Formula; Space group; System; Theory; Remark; Result; observed
Hf4ZrN4; I4/m; -; DFT-r2SCAN; -; "lattice constant a 7.203 Å; lattice constant c 4.504 Å"; -
Sc8AsP5S2; Immm, no. 71; -; PET-OMAD-S (machine-learned potential); -; bulk modulus 99 GPa; -
Ti4AuSiN2; P-6m2; neutral Si-on-Au antisite, 32-atom cell, from the pure elements; DFT-r2SCAN; -; formation energy 0.1 eV; -
digallium pentatelluride; I4/m, no. 87; point defect Pd(Ga), 1 in every 8 substituted; DFT-r2SCAN; -; "lattice constant a 8.055 Å; lattice constant c 7.051 Å; mean distance from the doped site to its 4 nearest neighbours 2.626 Å; change in volume per atom -0.478 %"; -
La3CoSn; Pm-3m; Ir substituting for Co, 1 in 8; DFT-HSE06; -; density of states within about 0.4 eV of the Fermi level 0.509 states/eV per atom; -
GeO2; Cc; (010) surface, 13.4 Å film; mTASK; doubtful: the cells may differ in a second way, such as a distortion that only some of them made, so their differences needn't come from the stated change; calculated band gap 4.2 eV; bulk GeO2 (rutile, P42/mnm): band gap 4.68 eV (10 K, optical absorption)
hexagonal Laves phase YbOs2; -; -; DFT-HSE06; -; density of states within about 0.4 eV of the Fermi level 0.910 states/eV per atom; -
TaFeRhZn; F-43m, no. 216; point defect Nb(Ta), 1 in every 8 substituted; DFT-r2SCAN; -; density of states within about 0.4 eV of the Fermi level 0.250 states/eV per atom; -
InN; F-43m; Ni substituting for In, 12.5% Ni; HISS; -; "calculated widest gap near the Fermi level 1.604 eV; calculated gap between filled and empty levels 1.604 eV; net spin moment of the cell 3 μB; largest spin moment on one atom 1.985 μB"; undoped InN (zincblende, F-43m): band gap 0.61 eV (direct)
NbCuAl; I4mm; (100) surface, 7.2 Å film; DFT-HSE06; doubtful: it includes the strain energy of another functional's geometry; surface energy 2.3 J/m2; -
SrCuAs; I41md, no. 109; point defect La(Sr), 1 in every 10 substituted; DFT-HSE06; -; "calculated widest gap near the Fermi level 0.543 eV; calculated gap between filled and empty levels 0.000 eV"; -
Fr2AsCl5; I4mm, no. 107; point defect Br(Cl) (site 2 of 2), 1 in every 20 substituted; DFT-PBEsol; -; "calculated widest gap near the Fermi level 3.026 eV; calculated gap between filled and empty levels 3.026 eV"; -
GeScGaTe4; I-4; -; DFT-HSE06; -; calculated band gap 0.8 eV; -
Cu8TeSe3S4; P1, no. 1; -; WC; -; density of states within about 0.4 eV of the Fermi level 0.222 states/eV per atom; -
zinc telluride(010) surface; Pmmn, no. 59; 19.8 Å slab; BEEF-vdW; -; ionization potential 5.3 eV; ZnTe (phase not stated): ionisation energy 5.76 eV (photothreshold)
Na2ScCrSe4; P2/m, no. 10; -; DFT-PBEsol; -; "calculated widest gap near the Fermi level 0.566 eV; calculated gap between filled and empty levels 0.566 eV"; -